Computed values

* tetragonal CdZnCl4 (cadmium zinc chloride) (I-4): AM05+U electron band mass 0.48 m_0
* AuCu4Al5 (Cm): PBEsol cell volume per atom 14.4 Å³/atom
* Mg5Pb (R32), on the lattice of Mg5Au: LDA computed bandgap 0.00 eV
* tetragonal RbLaAu4O8 (rubidium lanthanum gold oxide) (I-4), (001) in-plane biaxial strain of -1.2%: WC (remark: doubtful) directionally averaged hole effective mass (harmonic mean) 3.354 m_0
* tetragonal Na-Zn-Mg compound NaZn2Mg2 (I4/mmm): LDA average DOS within approximately ±0.2 eV of the Fermi level 0.399 states/eV per atom
* tetragonal Al2PSb (P-4m2): PBEsol cell volume per atom 24.6 Å³/atom
* monoclinic TaSe2 (tantalum selenide) (C2/m): PBE+D3(BJ) average DOS within approximately ±0.4 eV of the Fermi level 0.396 states/eV per atom
* monoclinic BaZrSb6 (barium zirconium antimonide) (C2/m), (001) in-plane biaxial strain of +1.2%: PBE strain energy 1.215 meV/atom, avg. in-plane stress (+ = tension) 0.530 GPa
* cubic VP (vanadium phosphide) (Fm-3m): r2SCAN (remark: doubtful) average DOS within approximately ±0.2 eV of the Fermi level 1.023 states/eV per atom, average vF 4.409 10⁵ m/s
* orthorhombic HfO2 (hafnium oxide) (Pca21), (001) in-plane biaxial strain of +3%: PBEsol (remark: doubtful) directionally averaged hole effective mass (harmonic mean) 1.994 m_0
* tetragonal Fe-Pt-Pd compound Fe2PtPd (P4/mmm): EAM (force field) compression modulus 194 GPa
* Al6P3As2Sb (C2), +2.4% shear strain between [010] and [001]: PBEsol electron band mass 0.28 m_0
* zinc-blende MgTe: SCAN (remark: without LO-TO splitting) highest-frequency Γ mode without LO–TO splitting 241 cm⁻¹ [measured: MgTe (phase not stated): zone-centre TO phonon = 235 cm⁻¹ (300 K, Raman spectroscopy)]
* orthorhombic In4AlP5 (indium aluminum phosphide) (Imm2): AM05 directionally averaged hole effective mass (harmonic mean) 0.171 m_0
* tetragonal Ni-Mn compound NiMn (P4/mmm), under uniaxial strain of +1.5% in the [001] direction, other dimensions fixed: r2SCAN (remark: doubtful) average DOS within approximately ±0.4 eV of the Fermi level 0.678 states/eV per atom
* hexagonal BN (P-6m2), under 0.5 GPa pressure: rev-vdW-DF2 (remark: without LO-TO splitting) highest-frequency Γ mode without LO–TO splitting 1347 cm⁻¹ [measured: BN (hexagonal layered (h-BN), P63/mmc) at ambient pressure: highest zone-centre phonon = 1365 cm⁻¹ (powder, Raman spectroscopy)]